Calculated properties

[r2SCAN+rVV10] LiBeP (P4/nmm): volume = 13 Å^3/atom [experiment: volume 13.15 Å³/atom (diffraction)]
[r2SCAN+rVV10] NaCuAl2Te4 (Pc): volume = 30 Å^3/atom
[r2SCAN+D4] TiTa2B3 (Cmcm): volume = 11 Å^3/atom
[r2SCAN+rVV10] Y4As3Se (Pm-3m): volume = 24 Å^3/atom